DFT results

Crystal & Space group & System & experiment & Theory & Remark & Volume [Å³ per atom] \\
\hline
ordered Nb0.25Ta0.75Si & Pmmm, orthorhombic & - & - & DFT (PBEsol) & - & 15.4 \\
CuZn2As2O8 & P-1 & +2.25% biaxial strain in the (010) plane & unstrained CuZn2As2O8 (P-1): volume 12.06 Å³/atom (diffraction) & DFT (PBEsol) & - & 12.4 \\
NbN & P63mc & - & NbN (Fm-3m): volume 10.47 Å³/atom (diffraction) & DFT-LDA & - & 12.7 \\
AsSbSTe2 & R3m & at 4 GPa & - & PET-MAD-S 1.6+D3(BJ) (machine-learned potential) & - & 25.1 \\
CdI2-type hafnium disulfide & - & - & - & DFT-LDA & - & 20.9 \\
ordered Ca0.5Sr0.5TiO3 & Amm2, orthorhombic & -2% biaxial strain in the (001) plane & - & r2SCAN+D3(BJ)-ATM & - & 11.4 \\
MnCaO2 & R-3m, rhombohedral & - & - & PET-OMat-S (machine-learned potential) & not the ground state & 12.7 \\
ordered Mg0.5Cd0.5S & I-42d, tetragonal & - & - & SevenNet-l3i5+D3(BJ) (machine-learned potential) & - & 23.6 \\
bcc copper & - & - & Cu (Fm-3m): volume 11.58 Å³/atom (diffraction) & EAM (force field) & - & 11.8 \\
ordered GaP0.25As0.75 & Pmm2, orthorhombic & - & - & GFN1-xTB (tight binding) & - & 23.6 \\
Cs6OI4 & R-3c, rhombohedral & - & - & MACE-MPA-0 (machine-learned potential) & - & 51.5 \\
ScLaCO & R3m, rhombohedral & - & - & DFT (PBE) & - & 15.6 \\
Sr2TiNbO6 & P4/mmm & +1.5% biaxial strain in the (001) plane & - & DFT (PBEsol) & - & 12.7 \\
ordered PbS0.5Se0.5 & R-3m, rhombohedral & - & - & DFT (PBE) & - & 28.4 \\
NiPtCoMn & Pmmm, orthorhombic & - & - & SevenNet-0 (machine-learned potential) & - & 12.5 \\
SnWO5 & I4mm & at 5 GPa & - & DFT (PBEsol) & - & 17.9 \\